Formula & Space group & System & Method & Remark & Formation energy per atom [eV per atom] & experiment \\
\hline
CuAg$_{2}$InTiSe$_{4}$ & #111 & - & r2SCAN & - & -0.6 & - \\
La$_{3}$InGa & #69 & - & LAK & doubtful: it includes the strain energy of another functional's geometry & -0.5 & - \\
Hf$_{3}$ZrMn$_{2}$GaSb$_{2}$ & #38 & - & PBEsol & not the ground state & -0.2 & - \\
MgSc$_{4}$Ag & #123 & - & PBEsol & - & -0.1 & - \\
RbAgI$_{2}$ & #119 & - & r2SCAN & - & -1.1 & - \\
Cu$_{4}$Zn$_{2}$Sn$_{2}$SeS$_{3}$Te$_{4}$ & #8 & - & PBEsol & - & -0.3 & - \\
CaBi$_{2}$O$_{4}$ & #166 & atomically thin sheet, 1 ML & LDA & - & -1.9 & - \\
Ru$_{2}$Co$_{7}$Cu$_{7}$ & #156 & - & HSE06 & doubtful: the cell isn't fully relaxed & 0.1 & - \\
Ru$_{4}$Ir$_{4}$Co & #139 & - & vdW-DF-cx & doubtful: it includes the strain energy of another functional's geometry & 0.0 & - \\
LaIrGa3 & I4mm & - & BLYP & doubtful: it includes the strain energy of another functional's geometry & -0.6 & - \\
HfS$_{2}$ & #227 & - & r2SCAN & - & -1.8 & - \\
Hf$_{2}$WTiO$_{8}$ & #44 & - & MS1 & doubtful: it includes the strain energy of another functional's geometry & -3.0 & - \\
Co$_{2}$Pt$_{3}$Cu & #123 & - & HSE06 & doubtful: it includes the strain energy of another functional's geometry & -0.4 & - \\
Sn3O4 & P21/c & - & HSE06 & doubtful: it includes the strain energy of another functional's geometry & -1.5 & - \\
As3PTe6 & Cm & - & rVV10 & - & 0.0 & - \\
Rh$_{6}$Al$_{6}$Si$_{2}$Ge & #148 & - & r2SCAN & - & -0.8 & - \\
HfZrI$_{2}$Br$_{2}$Cl$_{2}$ & #5 & - & LDA & doubtful: it includes the strain energy of another functional's geometry & -1.8 & - \\
Ge$_{5}$Si & #11 & - & MS1 & doubtful: it includes the strain energy of another functional's geometry & 0.0 & - \\
TbZn$_{3}$ & #62 & - & PBEsol & - & -0.3 & - \\
Ti5C2N3 & Immm & - & PBEsol & - & -1.6 & - \\
Ti$_{2}$Ni$_{3}$Cu & #164 & - & r2SCAN+rVV10 & - & -0.3 & - \\
Pt$_{5}$Cu$_{7}$ & #12 & - & r2SCAN+SOC & doubtful: it includes the strain energy of another functional's geometry & -0.1 & - \\
TiPd$_{3}$ & #139 & - & r2SCAN+rVV10 & - & -0.6 & TiPd3 (P63/mmc): formation enthalpy -260 kJ/mol (powder, direct synthesis calorimetry) \\
ZrIr$_{2}$Cu & #123 & - & r2SCAN & - & -0.6 & - \\